Calculated properties

With PBE, we obtain for N at the O position (3-fold site) in NaLiNb2O6 [R3] (8.33% N-doped) a net spin moment of the cell of 1 μB and a largest spin moment on one atom of 0.826 μB. With PBE, we obtain for a neutral N monovacancy (next to 1 Al and 3 Ga) in GaAl3N3P [P3m1] (32-atom supercell, elemental reference states) a formation energy of 2.57 eV. Calculations on Bi substituting for Ge in GeSi3O8 [Immm] (1 in 4) with optB86b-vdW (remark: doubtful) yield a net spin moment of the cell of 0.926 μB. With PBEsol, we obtain for a neutral N monovacancy in δ-hafnium nitride (supercell size: 32 atoms) a mean outward shift of the defect site's first shell of neighbours of 0.001 Å and a largest shift of a host atom of 0.022 Å. With PBE, we obtain for a neutral Zn vacancy in zinc-blende ZnSe [F-43m] (32-atom cell) (remark: doubtful: the moment doesn't fit the electron count, so bands are partly filled on this k-mesh) a net spin moment of the cell of 0.871 μB and a largest spin moment on one atom of 0.083 μB. With PBEsol, we obtain for a neutral N monovacancy (site 1 of 3) in Hf2Zr2CN3 [Imm2] (32-atom supercell, elemental reference states) a formation energy of 3.88 eV. With PBEsol, we obtain for the (11-20) InBP2 surface [R3m] (thickness t = 5.4 Å) an electron affinity of 4.11 eV. With PET-OMat-S (machine-learned potential), we obtain for a (001)-oriented surface of Mn (manganese) [Fm-3m] (thickness t = 14.0 Å) a surface energy of 2.53 J/m². Calculations on Fe2CoNi2 [I4mm] with PBEsol yield a lattice constant a of 2.428 Å and a lattice constant c of 18.09 Å. With PBE, we obtain for the (100) antiferrodistortive strontium titanate surface (thickness t = 5.6 Å) an electron affinity of 2.40 eV. In experiments on SrTiO3 (perovskite, Pm-3m), the electron affinity is 4.1 eV (single crystal). Calculations on Ni [Im-3m] with r²SCAN yield a magnetic moment of 0.61 μB per atom. Experiment gives Ni (bcc, Im-3m) a saturation moment per atom of 0.52 μB (film under 3.5 nm thick on GaAs(001)). Calculations on a neutral P monovacancy (site 2 of 4) in ordered InP0.8As0.2 [Cm] (supercell size: 30 atoms) with r²SCAN (remark: doubtful) yield a net spin moment of the cell of 0.331 μB and a largest spin moment on one atom of 0.043 μB. Calculations on zinc-blende GaAs [F-43m] with PBEsol yield a shear modulus (Hill average) of 42.91 GPa, a Young's modulus (Hill average) of 106.7 GPa, an elastic constant C11 of 108.9 GPa, an elastic constant C12 of 49.36 GPa, an elastic constant C44 of 54.83 GPa and a Poisson's ratio (Hill average) of 0.243. As measured, it has a shear modulus of 46.6 GPa, a Young's modulus of 123 GPa, a C11 of 119 GPa (zincblende, 300 K, recommended value), a C12 of 53.8 GPa (zincblende, 300 K, recommended value), a C44 of 59.4 GPa (zinc blende) and a Poisson's ratio of 0.25. Calculations on ZrSn3S8 [C2/m] with SevenNet-l3i5+D3(BJ) (machine-learned potential) yield a formation energy of -0.80 eV per atom. With PBE, we obtain for the (001) alpha-iron surface (thickness t = 4.2 Å) a magnetic moment of 2.80 μB per atom. Calculations on Hf3S2Se2Te2 [C2/m] with PBE+D3(BJ) yield a mean spacing of the layers of 6.360 Å.